Computed values

TaNb3Ru4, slab cut parallel to the (010) plane, thickness ≈ 12 Å, indices referred to the ordered cell by rev-vdW-DF2 => theoretical band gap 0.00 eV
trigonal SnO2 (tin(IV) oxide) (#154), (0001)-oriented surface, 12.8 Å thin film by HSE06@PBE => theoretical band gap 2.98 eV; vs observed: SnO2 (P42/mnm): band gap 3.7 eV (n-type)
hexagonal BaS (barium monosulfide) (#194), (11-20)-oriented surface, 8.7 Å thin film by HSE06@PBE => theoretical band gap 3.18 eV; vs observed: bulk BaS (rock salt, Fm-3m): band gap 3.8 eV (indirect)
ZrSnSSe3, freestanding sheet by LDA => theoretical band gap 0.00 eV
wurtzite MgS (P63mc), (10-10) surface, 13.9 Å film by HSE06@PBE => theoretical band gap 4.29 eV
monoclinic In5GaSb6 (#8) by PBEsol+D3(BJ) => theoretical band gap 0.00 eV
Cu2Sb-type manganese aluminum germanide(100) slab (#129), 7.7 Å thin film by rVV10 => theoretical band gap 0.00 eV; vs observed: bulk MnAlGe (P4/nmm): band gap 0 eV (metallic, no gap)
NiAl (nickel monoaluminide), slab cut parallel to the (11-20) plane, around 8 Å thick, {110} surface in the parent cubic setting, substitutional Ga on the outermost Al sites by PBE => theoretical band gap 0.00 eV
ZnTe (zinc telluride), (110)-oriented surface, 6.4 Å thin film by HSE06@PBE => theoretical band gap 2.21 eV; vs observed: bulk ZnTe (F-43m): band gap 2.39 eV (2 K)
3R-moly disulfide, freestanding sheet, 2-layer by r2SCAN => theoretical band gap 1.30 eV
orthorhombic SnS (stannous sulfide) (#62), (010)-oriented surface, 8.0 Å thin film by MS2 => theoretical band gap 1.20 eV; vs observed: bulk SnS (orthorhombic, Pnma): band gap 1.1 eV (approximate)
cubic YBi3Cl12 (#229) by HSE06@PBE => theoretical band gap 2.83 eV
rock-salt columbium carbide(001) slab (#225), 9.0 Å thin film by PBE => theoretical band gap 0.00 eV; vs observed: bulk NbC (Fm-3m): band gap 0 eV (a metal, no gap)
orthorhombic In3AlP4 (#38) by HSE03 => theoretical band gap 1.55 eV; vs observed: In3AlP4 (alloy, P63mc): band gap 2.05 eV (nanostructure, 300 K, cathodoluminescence)
orthorhombic InAl2Sb3(100) slab (#44), 6.7 Å thin film by PBEsol+D3(BJ) => theoretical band gap 0.19 eV
orthorhombic Mg4CdO5 (#71) by PBEsol => theoretical band gap 2.13 eV
Cd2SSe (P-4m2) by PBE0 => theoretical band gap 2.31 eV
W2GeSi3 (Amm2), (010) surface, 9.2 Å film by rSCAN => theoretical band gap 0.00 eV
HP3-silicon(IV) sulfide by HSE06@PBE => theoretical band gap 3.97 eV
Fe3WCo2Ni2 (Cmm2) by LDA => theoretical band gap 0.00 eV
monoclinic WMo3S5Se3 (#6) by HSE06@PBE => theoretical band gap 1.35 eV
AgCl, (001) film, about 11 Å thick by HSE06 => theoretical band gap 2.58 eV
hexagonal Mo3Sn(0001) slab (#194), 9.3 Å thin film by PBE => theoretical band gap 0.00 eV
orthorhombic AgBiI4 (silver tetraiodobismuthate) (#74) by HSE06@PBE => theoretical band gap 1.96 eV; vs observed: AgBiI4 (rudorffite, hexagonal setting, R-3m): band gap 1.72 eV (powder, UV-vis diffuse reflectance)
MgSnO2 (P21/m) by LDA => theoretical band gap 1.69 eV
tetragonal RuNi(110) slab (#123), 10.9 Å thin film by LDA => theoretical band gap 0.00 eV
cubic ReSTe(110) slab (#216), 8.8 Å thin film by LAK => theoretical band gap 0.00 eV
ScHO2 (Cmc21), sheet, 2 layers by rev-vdW-DF2 (remark: doubtful) => theoretical band gap 3.93 eV
tetragonal CuAlTe2 (copper aluminium ditelluride) (#122), (110)-oriented surface, 10.8 Å thin film by HSE06 => theoretical band gap 1.69 eV; vs observed: bulk CuAlTe2 (I-42d): band gap 2.18 eV (single crystal, 80 K, absorption edge from transmission and reflection)
monoclinic SnGeSe2 (#11), freestanding sheet, 1L by PBEsol => theoretical band gap 0.77 eV
monoclinic Si3GeC2(010) slab (#9), 15.1 Å thin film by HSEsol => theoretical band gap 0.31 eV
Nb2AsP (Imm2), (010) surface, 6.9 Å film by PBE => theoretical band gap 0.00 eV